Formula	Space group	Case	Method	Remark	Result	experiment
orthorhombic CdNa2SiO4	Pmn2_1, No. 31	-	DFT-r2SCAN	without LO-TO splitting	highest phonon wavenumber at q = 0 (without LO–TO splitting) 915 cm-1	-
monoclinic barium squarate	C2/m, No. 12	-	DFT-HSE06	-	computed Eg^dir 3.83 eV	-
monoclinic NaRbSiO3	P2_1, No. 4	-	the Bethe-Salpeter equation (on r2SCAN's bands)	-	Bethe-Salpeter binding energy Eb of the first singlet exciton 0.929 eV; energy of the first bright exciton relative to the lowest singlet exciton 0.000 meV; total oscillator strength per unit volume of the lowest-energy bright exciton 0.26 per nm³; singlet–triplet energy gap ΔEST 178.6 meV	-
KBaSb	P63/mmc	temperature: 300	Boltzmann equation in PET-MAD, on a structure that the potential relaxed and DFT didn't	-	off-diagonal share of the lattice thermal conductivity at 300 K in an MLIP-based BTE calculation 11 %; four-phonon scattering fraction for heat-carrying phonons at 300 K (BTE, MLIP) 13 %; thermal-conductivity-weighted median phonon mean free path at 300 K from the BTE with a machine-learning interatomic potential 8.7 nm	-
hexagonal ScRbO2	P6_3/mmc, No. 194	-	DFT-HSE06	-	static εr 16	-
tetragonal HgLi2GeTe4	I-4, No. 82	-	the Wannier-Mott model (on r2SCAN's masses and permittivity)	-	exciton radius in the hydrogenic Wannier-Mott model 24.4 Å; Wannier–Mott exciton Rydberg energy Ry* 0.039 eV	-
rock salt caesium fluoride	Fm-3m, No. 225	-	DFT-r2SCAN	-	average volume per atom 27 Å^3/atom	volume = 27.11 Å³/atom (diffraction)
orthorhombic Ir2Tc	Cmcm, No. 63	-	DFT-r2SCAN	-	E_f -0.2 eV per atom	-